| Formula | Space group | Case | Functional | Average volume per atom [Å3/atom] | lab value |
|---|---|---|---|---|---|
| cubic Cs2HgSe | Fm-3m | - | PBE+D3(BJ) | 39 | - |
| AlGa3PAs3 | Pm | - | GFN1-xTB (tight binding) | 23 | - |
| double perovskite strontium zinc tungstate | P21/c | biaxial ε∥ = +0.75%, (001) plane | PET-OMat-S (machine-learned potential) | 13 | unstrained Sr2ZnWO6 (P21/c): volume 12.52 Å³/atom (diffraction) |
| SiGeN2O | P21 | - | GGA-PBEsol | 13 | - |
| monoclinic TaNb4N5 | C2/m | - | optB86b-vdW | 11 | - |
| orthorhombic Pb3SnS2Se2 | Pmmm | uniaxially strained by -2% along [100] | PET-OMAD-S (machine-learned potential) | 26 | - |
| trigonal Cd2Zn2S3Se | P3m1 | - | GGA-PBE | 24 | - |
| hexagonal NbMoN2 | P-6m2 | external pressure of 10 GPa | GGA-PBEsol | 10 | - |
| gamma-indium monoselenide | R3m | - | PBE+D3(BJ) | 29 | - |
| cubic SnSi7 | P-43m | uniaxially strained by +1% along [110] | PET-OMat-S (machine-learned potential) | 22 | - |
| trigonal GeSi3 | P3m1 | biaxial ε∥ = +1.2%, (0001) plane | GFN1-xTB (tight binding) | 23 | - |
| rhombohedral Co5Pd | R32 | uniaxially strained by -3% along [1-100] | EAM (force field) | 12 | - |